First-principles data

DFT-LDA run on Cu2CoS4 (Imma) finished: theoretical bandgap = 0.0 eV
DFT (PBE) run on CoRhAl4 (R-3m), (11-20) surface, 8.1 Å film finished: theoretical bandgap = 0.0 eV
r2SCAN+rVV10 run on GeSb2Se2Te2 (R3m), sheet, 1 layer finished: theoretical bandgap = 0.8 eV
r2SCAN+D3(BJ) run on HfSSe (C2/m), two-dimensional structure, number of layers: 1 (remark: doubtful: the k-points may have missed a band edge, or a crossing of bands) finished: theoretical bandgap = 1.2 eV
DFT (r2SCAN) run on orthorhombic PdGe(001) surface, 12.4 Å thin film finished: theoretical bandgap = 0.0 eV
AM05 run on LaB6 (Pm-3m) finished: theoretical bandgap = 0.0 eV
DFT (PBE) run on rutile TiO2(110) surface, 13.0 Å thin film finished: theoretical bandgap = 2.1 eV; vs experiment: bulk TiO2 (rutile, P42/mnm): band gap = 3.0 eV (direct)
DFT (PBEsol) run on CuAgS(010) surface (Cmcm), 13.4 Å thin film finished: theoretical bandgap = 0.2 eV; vs experiment: bulk CuAgS (room-temperature orthorhombic (beta), Cmc21): band gap = 0.9 eV (optical diffuse reflectance)